MgScTaO5 (#38), substitutional S on the O site (SO) (site 2 of 6), 1 in 30 by HSE06 hybrid DFT -> unit-cell parameter a 10.22 Å, unit cell dimension b 3.983 Å, unit-cell parameter c 10.16 Å, average of the 4 shortest interatomic distances from the doping site 2.465 Å, volume change per atom 2.665 %
Ga4Al2AsSb5 (Cm) by r2SCAN meta-GGA -> unit-cell parameter a 7.442 Å, unit cell dimension b 4.300 Å, unit-cell parameter c 21.04 Å, volumetric mass density 5.014 g/cm3, mean nearest-neighbour distance 2.608 Å, As–neighbour distance averaged over the 4 closest atoms 2.553 Å
KAgF4 (#140) by HSE06 hybrid DFT -> unit-cell parameter a 5.990 Å, unit-cell parameter c 11.60 Å; vs lab value: a = 5.847, c = 11.553 Å (diffraction)
Ta3Mo5 (#107), substitutional Ti on the Ta site (TiTa) (next to 8 Mo and 6 Ta), 1 in 12 by r2SCAN meta-GGA -> unit-cell parameter a 4.513 Å, unit-cell parameter c 12.84 Å, average of the 14 shortest interatomic distances from the doping site 2.962 Å, volume change per atom -0.330 %
TiSnS4 (#30) by r2SCAN meta-GGA -> unit-cell parameter a 6.206 Å, unit cell dimension b 5.602 Å, unit-cell parameter c 7.137 Å
TaAu5 (#38), substitutional Mo on the Ta site (MoTa), 1 in 6 by r2SCAN meta-GGA -> unit-cell parameter a 4.813 Å, unit cell dimension b 2.826 Å, unit-cell parameter c 15.35 Å, average of the 12 shortest interatomic distances from the doping site 2.879 Å, volume change per atom -0.318 %
CrPdAu2 (#123) by GGA-PBEsol -> unit-cell parameter a 3.966 Å, unit-cell parameter c 3.971 Å
Fe2Pt5Ni5 (#12) by r2SCAN meta-GGA -> unit-cell parameter a 11.46 Å, unit cell dimension b 3.687 Å, unit-cell parameter c 8.329 Å
VNi7 (#225), substitutional Cr on the vanadium site (Cr_V), 1 in 4 by r2SCAN meta-GGA (remark: doubtful) -> unit-cell parameter a 7.008 Å, average of the 12 shortest interatomic distances from the doping site 2.505 Å, volume change per atom 0.330 %
Y4Hf2As5P (#8) by r2SCAN meta-GGA -> unit-cell parameter a 20.79 Å, unit cell dimension b 3.975 Å, unit-cell parameter c 6.884 Å, volumetric mass density 6.917 g/cm3, mean nearest-neighbour distance 2.776 Å, interaxial angle β in the conventional cell 109.3 °
Mg9InSn2 (#123) by r2SCAN meta-GGA -> unit-cell parameter a 4.448 Å, unit-cell parameter c 13.44 Å
Si3C (#63) by r2SCAN meta-GGA -> unit-cell parameter a 7.052 Å, unit cell dimension b 9.915 Å, unit-cell parameter c 3.402 Å
Li2Ba2PSb (#187) by r2SCAN meta-GGA -> unit-cell parameter a 4.719 Å, unit-cell parameter c 8.967 Å
Y6MnAs2 (P31m), Zn substituting for As, 1 in 6 by GGA-PBEsol -> unit-cell parameter a 7.726 Å, unit-cell parameter c 4.206 Å, average of the 9 shortest interatomic distances from the doping site 3.085 Å, volume change per atom 0.687 %
V5Al (#65) by r2SCAN meta-GGA -> unit-cell parameter a 4.319 Å, unit cell dimension b 12.37 Å, unit-cell parameter c 3.048 Å, volumetric mass density 5.744 g/cm3, mean nearest-neighbour distance 2.517 Å, V–neighbour distance averaged over the 8 closest atoms 2.595 Å
Nb3S4 (P63/m), N substituting for S (6-fold site), 1 in 16 by r2SCAN meta-GGA -> unit-cell parameter a 9.568 Å, unit-cell parameter c 3.346 Å, average of the 6 shortest interatomic distances from the doping site 2.373 Å, volume change per atom -2.751 %